* rhombohedral cadmium(II) chloride (#166), +2% biaxial strain in the (0001) plane, other dimensions held: HSE06@PBE calculated smallest direct gap 4.781 eV; vs experimental value: unstrained CdCl2 (R-3m): band gap 6.4 eV (single crystal, near-normal-incidence reflectance)
* AgBP₂S₆, two-dimensional structure, -1.5% biaxial strain in its plane: PBEsol+D3 (remark: doubtful: it relaxed to a cell whose proportions differ from the given one's by over 8%) calculated band gap 1.17 eV
* orthorhombic ZnSnCSe (#24), +1.5% uniaxial strain along [010], other dimensions held: GGA-PBE (remark: doubtful: the gap is so narrow that the bands may be crossed or inverted) calculated band gap 0.04 eV
* monoclinic LaBi₃Fe₄O₁₂ (#6): PBE+U largest spin moment on one atom 4.220 μB